Computed values

* SrLa2ZrO6 (space group R3): PBEsol θ_D from elastic constants 378.4 K
* PtAl3 (space group P6_3/mmc): r2SCAN ΔH_f -0.5 eV atom⁻¹
* InGa2N2As (space group Imm2), -0.75% biaxial strain in the (001) plane: PBEsol (remark: without LO-TO splitting) maximum zone-center phonon frequency (no LO-TO splitting) 535 cm-1
* ordered Cd0.25Zn0.75Te (space group Pm): PBEsol (remark: doubtful) mean high-frequency relative permittivity 8.794, directionally averaged long-wavelength refractive index 2.966
* Ta2Mo3 (space group R-3m): r2SCAN theoretical density 13.10 g/cm3, mean nearest-neighbour distance 2.738 Å, a 4.512 Å, unit-cell edge length c 14.01 Å, ⟨d_NN⟩ (Ta site, 14-fold coordination) 2.959 Å
* WRuNi2 (space group I-4m2): LAK N(E) within ~0.2 eV of E_F 0.748 states/eV per atom, mean Fermi velocity ⟨v_F⟩ 3.091 10⁵ m/s
* CaMgAuAl (space group Cmc21): PBEsol intrinsic resistivity at 300 K 16 μΩ cm
* MoTi2SiC4 (space group P3m1): r2SCAN+SOC N(E) within ~0.2 eV of E_F 0.312 states/eV per atom
* AlB3As4 (space group R3m): PBEsol θ_D from elastic constants 508.9 K
* wolframite-type InVO4 (space group P2/c): r2SCAN+SOC mean atomic volume 11 Å³/atom; vs experimental value: InVO4 (Cmcm): volume 13.53 Å³/atom (diffraction)
* SbSeO (space group I4/mmm), on the lattice of SbSO: r2SCAN (remark: without LO-TO splitting) maximum zone-center phonon frequency (no LO-TO splitting) 416 cm-1
* VIr2Ni2 (space group C2/m): PET-OMat-S (machine-learned potential) mean atomic volume 13 Å³/atom